* W4MoC5 (space group Cm), at 5 GPa: r²SCAN electronic density of states near the Fermi level (within about 0.2 eV) 0.146 states/eV per atom
* tetragonal gallium aluminum nitride GaAl2N3 (space group I-4m2): PBEsol cell volume per atom 10.8 Å3/atom
* hexagonal molybdenum rhenium sulfide Mo3ReS8 (space group P-6m2), -3.6% equibiaxial strain in (0001), other strain components zero: r2SCAN+D3(BJ) nearest-neighbor distance averaged over all atoms 2.381 Å, shortest bond length from Re to its first coordination sphere 2.393 Å, longest center-to-vertex distance in the Re coordination polyhedron 2.393 Å
* cubic zirconium titanium nitride ZrTi3N4 (space group Pm-3m), uniaxial strain ε = -2% along [001]: RPBE cell volume per atom 10.4 Å3/atom
* tetragonal calcium zirconium titanium oxide Ca2ZrTiO6 (space group P4mm): SevenNet-0 (machine-learned potential) (remark: doubtful: it relaxed to a cell whose proportions differ from the given one's by over 8%) cell volume per atom 14.2 Å3/atom
* cubic Nb6SiAs (space group Pm-3), at the lattice parameters of V6SiAs: revPBE electronic density of states near the Fermi level (within about 0.2 eV) 0.804 states/eV per atom
* Sc3BN4 (space group R-3m): PBEsol electronic density of states near the Fermi level (within about 0.2 eV) 0.018 states/eV per atom
* hcp platinum (space group P63/mmc): GFN1-xTB (tight binding) (remark: doubtful: it relaxed to a cell whose proportions differ from the given one's by over 8%) cell volume per atom 17.7 Å3/atom [measured: Pt (Fm-3m): volume = 15.09 Å³/atom (diffraction)]
* monoclinic hafnium titanium oxide HfTi3O8 (space group P2/c), 25% unlike-species pairs, P2/c ordering: SevenNet-0+D3(BJ) (machine-learned potential) E_form -3.21 eV atom⁻¹
* Ga2SeS, ultrathin sheet: PBE (remark: doubtful) hole conductivity effective mass (directional harmonic mean) 2.733 m0
* monoclinic Cu2Ag5In3 intermetallic (space group Pm), +3% equibiaxial strain in (001), other strain components zero: PBE electronic density of states near the Fermi level (within about 0.2 eV) 0.344 states/eV per atom, strain energy 13.01 meV/atom, ⟨σ∥⟩ (tension positive) 3.297 GPa
* rhombohedral gallium aluminum oxide GaAlO3 (space group R32), -3.6% isotropic strain within the (10-10) plane: r²SCAN cell volume per atom 8.7 Å3/atom
* tetragonal indium gallium arsenide In2GaAs3 (space group I-4m2), at the lattice parameters of In2GaP3: PET-OMat-S (machine-learned potential) bulk modulus B0 89 GPa
* trigonal platinum rhenium selenide PtReSe4 (space group P3m1), P = 4.5 GPa: rev-vdW-DF2 electronic density of states near the Fermi level (within about 0.2 eV) 0.577 states/eV per atom, electron spin polarization in an energy window around EF 72.69 %, largest local magnetic moment (spin contribution) 0.822 Bohr magnetons
* MgNiO2 (space group C2/m), +0.75% biaxial strain in the (001) plane: rigid-ion Morse (force field) cell volume per atom 9.5 Å3/atom
* monoclinic magnesium zinc oxide MgZn2O3 (space group C2/m), -1.5% isotropic strain within the (001) plane: rigid-ion Morse (force field) cell volume per atom 9.0 Å3/atom
* monoclinic molybdenum titanium selenide MoTi2Se6 (space group C2/m): LDA (remark: doubtful: it includes the strain energy of another functional's geometry) E_form -0.90 eV atom⁻¹
* HfZrW2Cr2 (space group Imm2): PBEsol longest center-to-vertex distance in the W coordination polyhedron 2.636 Å
* tetragonal barium cobalt tantalum oxide Ba2CoTaO6 (space group P4/mmm), P = 12 GPa: PET-OMat-S (machine-learned potential) cell volume per atom 12.7 Å3/atom
* monoclinic In2AlBAs4 (space group Cm): r²SCAN E_form -0.15 eV atom⁻¹
* orthorhombic titanium rhenium sulfide Ti3ReS8 (space group Pmm2): PBE+D3(BJ) density 4.542 g/cm^3, nearest-neighbor distance averaged over all atoms 2.400 Å, cell parameter a 3.227 Å, unit-cell parameter b 11.76 Å, unit-cell parameter c 5.650 Å, average distance from the Ti site to its 6 nearest neighbors 2.415 Å
* hexagonal indium gallium oxide InGaO3 (space group P63/mmc), +1.6% equibiaxial strain in (0001), other strain components zero: r²SCAN electron effective mass 0.21 m0
* Ag6InSi (space group P4/mmm), +1.5% biaxial strain in the (001) plane, other dimensions held: PBE electronic density of states near the Fermi level (within about 0.2 eV) 0.309 states/eV per atom, strain energy 4.439 meV/atom, ⟨σ∥⟩ (tension positive) 2.477 GPa
* La2SSe2 (space group P-6m2), -1.5% biaxial strain in the (10-10) plane, other dimensions held: LDA strain energy 6.015 meV/atom, ⟨σ∥⟩ (tension positive) -1.884 GPa